First-principles data

compound & symmetry & system & experiment & functional & remark & result \\
\hline
Li$_{3}$Mn$_{3}$O$_{4}$F$_{4}$ & #12 & - & - & r²SCAN & - & largest spin moment on one atom 3.830 μB \\
calcium carbodiimide (CaCN$_{2}$) & #166 & - & - & SCAN & - & electron effective mass 0.59 electron masses \\
lithium chloride (LiCl) & #186 & - & LiCl (Fm-3m): volume 17.00 Å³/atom (diffraction) & CHGNet 0.3.0 (machine-learned potential) & - & volume 21.6 Å³ per atom \\
GdBO3 & C2/c & - & - & PBE+U & - & largest spin moment on one atom 6.840 μB \\
wurtzite carborundum & - & hexagonal wurtzite as starting point & - & SevenNet-l3i5+D3(BJ) (machine-learned potential) & - & energy relative to the P63mc (form 1) structure 0.62 meV/atom \\
In2Ga6TeSe7 & P3m1 & - & - & PBE+D3(BJ) & - & volume 26.3 Å³ per atom \\
CrVSe$_{2}$Te$_{2}$ & #187 & under biaxial strain of +3% in the (0001) plane, other dimensions fixed & - & GGA-PBE & - & density of states within about 0.2 eV of the Fermi level 0.528 states/eV per atom; spin polarisation near the Fermi level 52.92 %; largest spin moment on one atom 2.574 μB \\
V$_{2}$AlO$_{4}$ & #227 & shear strain of +4.5% between the [110] and [001] directions & - & LDA & - & calculated band gap 0.00 eV \\
calcium subnitride (Ca$_{2}$N) & #166 & - & volume 24.02 Å³/atom (298 K, diffraction) & LDA & - & volume 21.9 Å³ per atom \\
YAl$_{3}$B$_{2}$N$_{6}$ & #156 & - & - & r²SCAN & - & volume 10.7 Å³ per atom \\
Co$_{2}$GeSi & #4 & under uniaxial strain of +1.5% in the [100] direction & - & CHGNet 0.3.0 (machine-learned potential) & - & energy relative to the unstrained cell 0.549 meV/atom; uniaxial stress, positive in tension 0.897 GPa \\
hafnium germanate (HfGeO$_{4}$) & #65 & under biaxial strain of +3% in the (001) plane, other dimensions fixed & - & SevenNet-l3i5 (machine-learned potential) & without LO-TO splitting & highest zone-center phonon 684 cm⁻¹ \\
tungsten mononitride (WN) & #186 & - & WN (P-6m2): volume 10.23 Å³/atom (diffraction) & rSCAN & - & volume 11.7 Å³ per atom \\
WVO$_{4}$ & #65 & under uniaxial strain of +2.4% in the [100] direction & - & GGA-PBE & - & magnetic moment 0.35 μB per atom \\
CuCo$_{3}$ & #123 & - & - & GGA-PBEsol & - & magnetic moment 1.17 μB per atom \\
SnGe$_{2}$O$_{6}$ & #21 & under 2.5 GPa pressure & - & HSE06@PBE & - & calculated smallest direct gap 4.571 eV \\
In$_{4}$PAs$_{3}$ & #6 & - & - & PBE+D3(BJ) & - & volume 28.3 Å³ per atom \\
Ge3Si & P3m1 & -1.5% biaxial strain in the (0001) plane & - & SevenNet-0 (machine-learned potential) & - & volume 22.3 Å³ per atom \\
ZrSnSi$_{2}$O$_{8}$ & #71 & - & - & GGA-PBEsol & - & electron effective mass 0.36 electron masses \\
BiSbTa$_{2}$O$_{4}$S$_{4}$ & - & freestanding sheet & - & LAK & doubtful & ionization energy 6.51 eV \\
L1₂-ordered Pt$_{3}$Ag & - & - & - & SCAN & doubtful & mean Fermi velocity 4.324 10⁵ m/s \\
Sc$_{2}$InGaO$_{6}$ & #146 & under biaxial strain of -2% in the (11-20) plane & - & GGA-PBEsol & doubtful & hole mass (harmonic mean over directions) 1.841 m_e \\
PbSiC$_{2}$ & #160 & keeping the SnSiC$_{2}$ lattice & - & SevenNet-l3i5 (machine-learned potential) & - & shear modulus (Hill average) 74.28 GPa; Young's modulus (Hill average) 198.1 GPa; elastic constant C11 304.0 GPa; elastic constant C12 116.5 GPa; elastic constant C13 145.9 GPa; elastic constant C33 376.7 GPa \\
trigonal Te & P3221 & - & band gap 0.34 eV (300 K) & GGA-PBE & - & calculated smallest direct gap 0.221 eV \\